FeVO$_4$ (#71) by LAK => maximum site-projected spin moment 3.858 μB; vs measured: FeVO4 (P-1): ordered moment 4.51 μB (for Fe, the largest of three sites, along the ellipse's major axis, at 2 K, by neutron diffraction)
Bi$_2$RuFeO$_6$ (#146), +2.4% biaxial strain parallel to (0001) by HSE06 hybrid DFT (remark: not the ground state; doubtful: the run may have ended in a false, metastable or unconverged electronic or spin state) => maximum site-projected spin moment 1.292 μB
LiCoF$_4$ (#14), +2% [010] uniaxial strain by mBJ => maximum site-projected spin moment 3.318 μB; vs measured: unstrained LiCoF4 (P21/c): ordered moment 3.62 μB (for Co, 2 K, neutron powder diffraction)
MnWP2O8 (P21/m) by PBE+U => maximum site-projected spin moment 4.640 μB
MnO$_2$ (#205), moments aligned ferromagnetically by PBE+U => maximum site-projected spin moment 3.222 μB; vs measured: MnO2 (rutile, P42/mnm): ordered moment 2.34 μB (for Mn, neutron scattering)
rokühnite (H$_4$FeO$_2$Cl$_2$), +0.5% biaxial strain parallel to (010) by HSE06 hybrid DFT => maximum site-projected spin moment 3.411 μB
CrI3, sheet, +1.5% biaxial strain in its plane by DFT (PBE) => maximum site-projected spin moment 3.207 μB
Mn2TiSnO6 (R3), on the lattice of Mn2ZrSnO6 by PBE+U => maximum site-projected spin moment 4.508 μB
Cs$_3$MnFe$_2$F$_9$ (#194) by PBE+U => maximum site-projected spin moment 4.670 μB
cubic CrLaO₃ by r2SCAN meta-GGA (remark: not the ground state) => maximum site-projected spin moment 2.729 μB; vs measured: CrLaO3 (orthorhombic perovskite, Pnma): ordered moment 2.5 μB (for Cr, neutron diffraction)
PbCrGeO5 (C2/c) by r2SCAN meta-GGA => maximum site-projected spin moment 2.430 μB
NbFeBi (#216), lattice parameters set to NbFeSb values by r2SCAN meta-GGA => maximum site-projected spin moment 0.000 μB, Poisson's ratio (Hill) 0.336, polycrystalline longitudinal sound velocity 5.239 km s⁻¹, v$_t$ (polycrystal) 2.602 km s⁻¹, Debye temperature derived from elastic moduli 336.0 K